First-principles data

MgCdGe2O6 (space group R3) was studied in PET-OMAD-S (machine-learned potential), where its bulk elastic modulus equals 164 GPa.
Within DFT-PBE, Fe2 Ni1 Ru1 (space group P4/mmm) (at 10 gigapascals) is found to have a relative volume change of -6.378 %.
ScInN2 (space group P4/mmm) (+2.4% uniaxial strain along [110]) was studied in DFT-PBE (remark: without LO-TO splitting), where its highest-frequency Γ mode without LO–TO splitting equals 505 cm⁻¹.
Within DFT (LDA), Pt1 W1 (space group Pmma) (-2% biaxial strain parallel to (100)) is found to have a cell volume per atom of 14.4 Å³/atom.
ordered In0.25Al0.75As (space group P-4m2) (constrained to the GaAl3As4 lattice) was studied in DFT-PBE, where its avg. NN distance r_NN equals 2.465 Å and its mean bond length between the In site and its 4 nearest neighbours equals 2.595 Å.
When Ti0.5Si0.5O2 (alloy) is measured, the static permittivity is 23 (sol-gel film calcined at 600 C, 0.5 kHz to 13 MHz, approximate). Within DFT-PBEsol, TiSiO4 (space group F-43m) (at 2 GPa) is found to have a static k value of 4.8.
Within PBE+U, O4 V1 Zr1 (space group Pnna) is found to have a largest atomic spin magnetic moment of 1.020 μB.
Within DFT (LDA), C3 Ge3 Si4 Sn2 (space group P3m1) is found to have a cell volume per atom of 16.7 Å³/atom.
Within DFT-r2SCAN, Al1 Cu4 Ga3 O8 (space group P-3m1) (remark: doubtful: it includes the strain energy of another functional's geometry) is found to have a formation energy per atom of -1.68 eV atom⁻¹.
Within DFT-PBEsol, Au1 Cu1 Hg1 I4 (space group P222) (constrained to the AgCuHgI4 lattice) is found to have a conduction-band effective mass of 0.16 m_0.
Within PET-MAD-S 1.6 (machine-learned potential), Mo1 O9 Te2 (space group Cmmm) is found to have a softest optical mode frequency at q = 0 (negative if unstable) of -393.1 cm⁻¹.
Within PET-OMAD-S (machine-learned potential), Al1 B1 Ga1 N3 (space group P3m1) is found to have a softest optical mode frequency at q = 0 (negative if unstable) of 139.1 cm⁻¹.
Ag1 In1 Ni1 Pd1 (space group P3m1) was studied in PET-OMat-S (machine-learned potential) (remark: without LO-TO splitting), where its highest-frequency Γ mode without LO–TO splitting equals 227 cm⁻¹.
Within PW91, Cu1 O2 Tl1 (space group P6_3/mmc) is found to have a formation energy per atom of -0.56 eV atom⁻¹.
Experimentally, O5 V2 (Pmmn) has a smallest direct gap of 2.3 eV (powder, diffuse reflectance). Within PBE+D3(BJ), O5 V2 (space group P-1) is found to have a computed minimum vertical band gap of 2.022 eV.
As4 Si3 (space group P31c) was studied in DFT-PBEsol (remark: without LO-TO splitting), where its highest-frequency Γ mode without LO–TO splitting equals 418 cm⁻¹.
Within PBE+SOC, an isolated sheet of In1 S1 is found to have an ionization potential (IP) of 6.40 eV.
H1 Na1 O4 Te1 (space group P2_1/c) was studied in DFT-PBEsol, where its computed energy gap equals 2.40 eV.
Ga6PNAs3Sb (space group Cm) (+1% biaxial strain in the (010) plane) was studied in DFT-PBEsol, where its DOS near E_F (about ±0.4 eV) equals 0.091 states/eV per atom.
Within DFT-PBEsol, Be4 La2 O10 Sc1 Y1 (space group P1) (under uniaxial strain of -3% in the [001] direction) is found to have a maximum distance from O to its first-shell neighbors of 1.696 Å and an average strain perpendicular to the loading direction of 0.591 %.
Within DFT-PBE, Ge5 Si9 (space group Cm) (applied [001]–[010] shear of +2.4%) is found to have a conduction-band effective mass of 0.26 m_0.
Ag1 Cu3 Ni2 Sn2 (space group Amm2) (-3% biaxial strain parallel to (010)) was studied in DFT-PBE, where its unit cell dimension a equals 4.259 Å, its b lattice parameter equals 6.032 Å, its lattice parameter c equals 9.182 Å, its density ρ equals 9.198 g/cm3, its avg. NN distance r_NN equals 2.603 Å and its shortest center-to-vertex distance in the Sn coordination polyhedron equals 2.609 Å.
Ge1 Se1 Sn1 Te1 (space group R3m) was studied in DFT-PBE, where its cell volume per atom equals 28.2 Å³/atom.
Within PET-OMat-S (machine-learned potential), Ag2 Ni1 Sn1 (space group Fm-3m) (at 3 gigapascals) is found to have a cell volume per atom of 16.8 Å³/atom.
Ni1 Si4 Ti1 (space group P4/mmm) was studied in DFT-PBEsol, where its formation energy per atom equals -0.45 eV atom⁻¹.
Within DFT-PBEsol, ordered Ta0.5Nb0.5C (space group P-3m1) (constrained to the TaMoC2 lattice) is found to have an avg. NN distance r_NN of 2.220 Å and a mean bond length between the Nb site and its 6 nearest neighbours of 2.240 Å.
Within PBEsol+D3(BJ), MgSeO4 (space group Cmcm) (-1.5% biaxial strain in the (001) plane) is found to have an energy difference ΔE with respect to the unstrained lattice of 2.613 meV atom⁻¹ and a mean in-plane stress (negative in compression) of -2.457 GPa.
Within DFT-r2SCAN, Ge2 Sb4 Si1 (space group P2_1/m) is found to have a density ρ of 4.725 g/cm3, an avg. NN distance r_NN of 2.669 Å, a unit cell dimension a of 11.07 Å, a b lattice parameter of 4.134 Å, a lattice parameter c of 11.16 Å and a β (conventional cell) of 114.7 deg.
Ni1 Pd1 (space group P4/mmm) (P4/mmm-type order, 22% pairs of dissimilar atoms) was studied in MEAM (force field), where its bulk elastic modulus equals 188 GPa.
Within MACE-MPA-0 (machine-learned potential), Mo1 O7 Si1 Zn2 (space group Cm) is found to have a cell volume per atom of 12.7 Å³/atom.
Experiment gives Sb2Te3 (R-3m) a volume of 31.24 Å³/atom (diffraction). Within PBE+D3(BJ), Sb2Te3 (space group R-3m) is found to have a cell volume per atom of 31.5 Å³/atom.
Mo1 S1 Se3 W1 (space group P3m1) was studied in rev-vdW-DF2, where its direction-averaged hole mass m_h (harmonic mean) equals 0.911 m_0.